Simulation summary

At the HSE06@PBE level, Cd$_{3}$ZnSe$_{4}$ (P3m1, no. 156) (+1.5% shear strain between [11-20] and [1-100]) shows a calculated smallest direct gap of 1.326 eV.
At the HSE06@PBE level, GeSi2C3 (P63mc) (on the lattice of SnSi2C3) shows a calculated smallest direct gap of 4.018 eV.
According to optB88-vdW, CaFCl (P4/nmm) (+0.75% biaxial strain in the (001) plane) has a calculated smallest direct gap of 5.812 eV.
According to HSE06@PBE, MgSiN$_{2}$ (R3m, no. 160) (+3% biaxial strain in the (0001) plane) has a calculated smallest direct gap of 2.461 eV. Experiment gives MgSiN2 (Pna21) a smallest direct gap of 6.35 eV (film, optical transmittance).
At the PBEsol0 level, YScGaN$_{3}$ (Imm2, no. 44) shows a calculated smallest direct gap of 3.332 eV.
According to LAK, BaPbF$_{4}$ (P4/nmm, no. 129) has a calculated smallest direct gap of 4.662 eV.
According to DFT (LDA), GeSnO4 (Cmmm) (-3% uniaxial strain along [010]) has a calculated smallest direct gap of 1.061 eV.
According to DFT (LDA), pyrite-type MgTe$_{2}$ (-1.5% biaxial strain in the (111) plane) has a calculated smallest direct gap of 0.917 eV.